CaPtSiGe2 in I4mm, #107 by r2SCAN → lattice constant a 4.378 Å, lattice constant c 9.913 Å
Ag2CuPS4 in Aem2, #39 by HSE06 → lattice constant a 8.036 Å, lattice constant b 7.911 Å, lattice constant c 10.21 Å, density 4.485 g/cm³, mean distance to the nearest neighbour 2.213 Å, mean distance from Ag to its 4 nearest neighbours 2.579 Å
Zr2RhPt3Si4 in P-4m2, #115, Hf_Zr, 1 in 8 by r2SCAN → lattice constant a 3.860 Å, lattice constant c 10.66 Å, mean distance from the doped site to its 12 nearest neighbours 2.998 Å, change in volume per atom -0.132 %
Pt3In2 in P63/mmc, Ca substituting for Pt, 1 in 24 by r2SCAN → lattice constant a 5.615 Å, lattice constant c 14.20 Å, mean distance from the doped site to its 11 nearest neighbours 3.029 Å, change in volume per atom 2.526 %
PrPd3S4 in Pm-3n, #223, Y_Pr, 1 in 4 by PBEsol → lattice constant a 6.616 Å, mean distance from the doped site to its 8 nearest neighbours 2.832 Å, change in volume per atom -0.201 %
V6CrRu in P4/mmm, #123 by r2SCAN → lattice constant a 4.176 Å, lattice constant c 5.922 Å, density 7.374 g/cm³, mean distance to the nearest neighbour 2.553 Å, mean distance from Ru to its 8 nearest neighbours 2.574 Å
mcbirneyite (copper(II) orthovanadate), Mn_Cu (4-fold site), 1 in 6 by r2SCAN → lattice constant a 5.162 Å, lattice constant b 5.331 Å, lattice constant c 6.520 Å, mean distance from the doped site to its 4 nearest neighbours 1.890 Å, change in volume per atom 0.165 %
AgSnBi in F-43m, #216, Au_Ag, 25% Au by r2SCAN → lattice constant a 6.902 Å, mean distance from the doped site to its 8 nearest neighbours 2.959 Å, change in volume per atom -0.110 %
SrPd2GaSi in P4/nmm, In substituting for Si, 1 in 8 by r2SCAN → lattice constant a 4.395 Å, lattice constant c 10.10 Å, mean distance from the doped site to its 5 nearest neighbours 2.769 Å, change in volume per atom 1.956 %
silicon(IV) selenide (SiSe2) in P2_1/c, #14, Sn_Si (site 2 of 2), 1 in 8 by HSE06+D3 → lattice constant a 6.577 Å, lattice constant b 17.21 Å, lattice constant c 6.341 Å, mean distance from the doped site to its 4 nearest neighbours 2.532 Å, change in volume per atom 2.934 %
sillimanite (Al2SiO5), As_Al (6-fold site), 1 in 8 by r2SCAN → lattice constant a 7.795 Å, lattice constant b 5.859 Å, lattice constant c 7.586 Å, mean distance from the doped site to its 6 nearest neighbours 2.103 Å, change in volume per atom 4.293 %
MgSc3S in Pm-3m, #221, Se_S, 25% Se by r2SCAN → lattice constant a 4.910 Å, mean distance from the doped site to its 6 nearest neighbours 2.514 Å, change in volume per atom 2.449 %
hafnium triselenide (HfSe3) in P2_1/m, #11 by r2SCAN+D3(BJ) → lattice constant a 5.398 Å, lattice constant b 3.724 Å, lattice constant c 9.457 Å [measured: a = 5.379 Å (295 K, powder X-ray diffraction, on the paper's own axes)]
Ti2CAs in R-3m, #166, Nb_Ti, 1 in 14 by r2SCAN → lattice constant a 3.247 Å, lattice constant c 17.72 Å, mean distance from the doped site to its 3 nearest neighbours 2.214 Å, change in volume per atom 0.663 %
CaRh6As4 in P-6m2, #187, Sn_As (9-fold site), 1 in 12 by r2SCAN → lattice constant a 7.275 Å, lattice constant c 3.780 Å, mean distance from the doped site to its 9 nearest neighbours 2.631 Å, change in volume per atom 1.507 %
wolframite-type magnesium tungsten oxide in P2/c, #13, Bi_W, 1 in 8 by r2SCAN → lattice constant a 4.702 Å, lattice constant b 5.714 Å, lattice constant c 4.965 Å, mean distance from the doped site to its 6 nearest neighbours 2.091 Å, change in volume per atom 1.701 %
Cu2ZnSiSe2Te2 in C2, #5 by r2SCAN → lattice constant a 12.77 Å, lattice constant b 5.764 Å, lattice constant c 5.739 Å
GeSi5C2 in P3m1, S substituting for C (next to 4 Si), 1 in 8 by r2SCAN → lattice constant a 3.508 Å, lattice constant c 11.81 Å, change in volume per atom 4.551 %
AlB2P3 in P6_3mc, #186, Ga_B (site 2 of 2), 1 in 16 by r2SCAN → lattice constant a 3.424 Å, lattice constant c 17.48 Å, mean distance from the doped site to its 4 nearest neighbours 2.259 Å, change in volume per atom 2.540 %
pyrite-type platinum dinitride, Zr_Pt, 1 in 8 by r2SCAN → lattice constant a 4.879 Å, mean distance from the doped site to its 6 nearest neighbours 2.208 Å, change in volume per atom 3.151 %
Ti2Co3Ni4Al5 in P4mm, Li substituting for Ni (site 3 of 4), 25% Li by r2SCAN → lattice constant a 2.809 Å, lattice constant c 22.66 Å, mean distance from the doped site to its 14 nearest neighbours 3.079 Å, change in volume per atom 6.662 %
Ta2ReS5Se in Cm, #8 by r2SCAN+D3(BJ) → lattice constant a 5.665 Å, lattice constant b 9.773 Å, lattice constant c 6.433 Å, density 7.655 g/cm³, mean distance to the nearest neighbour 2.421 Å, β of the conventional cell 106.4 °
hexagonal YGaO3 in P6_3cm, #185, Ti_Ga, 1 in 6 by r2SCAN → lattice constant a 6.076 Å, lattice constant c 11.63 Å, mean distance from the doped site to its 5 nearest neighbours 2.002 Å, change in volume per atom 0.798 %
Ru3Ir3Co in R3m, #160 by PBEsol → lattice constant a 2.671 Å, lattice constant c 45.25 Å, density 16.73 g/cm³, mean distance to the nearest neighbour 2.620 Å, shortest distance between two atoms 2.577 Å
Ru2NiCu in P2/m, #10, Pd_Ni, 1 in 8 by PBEsol → lattice constant a 4.494 Å, lattice constant b 2.599 Å, lattice constant c 4.516 Å, mean distance from the doped site to its 12 nearest neighbours 2.641 Å, change in volume per atom 0.997 %
Nb4Mn5Al in P4/mmm, #123 by PBEsol → lattice constant a 3.025 Å, lattice constant c 14.83 Å
CsIBr2 in R-3m by HSE06 → lattice constant a 6.706 Å, lattice constant c 13.13 Å, density 4.090 g/cm³, mean distance to the nearest neighbour 2.989 Å, shortest distance between two atoms 2.696 Å [measured: CsIBr2 (Pnma): density 4.25 g/cm³ (298 K)]
ordered CsLi2As0.5Sb0.5 in Pmm2, #25, Zn_Li (next to 1 As, 3 Li and 2 Sb), 1 in 16 by r2SCAN → lattice constant a 4.632 Å, lattice constant b 7.311 Å, lattice constant c 6.980 Å, mean distance from the doped site to its 6 nearest neighbours 2.807 Å, change in volume per atom 0.097 %
RhPt2Cu5 in I4/mmm by r2SCAN → lattice constant a 5.381 Å, lattice constant c 7.098 Å
HgSnSe in P3m1, #156 by r2SCAN → lattice constant a 4.272 Å, lattice constant c 5.521 Å
L21 Co2MnGa, Pb_Mn, 1 in 8 by r2SCAN → lattice constant a 5.752 Å, mean distance from the doped site to its 8 nearest neighbours 2.539 Å, change in volume per atom 3.964 %
cubic antiperovskite Sr3NBi by r2SCAN → lattice constant a 5.223 Å [measured: a = 5.207 Å (Guinier powder XRD)]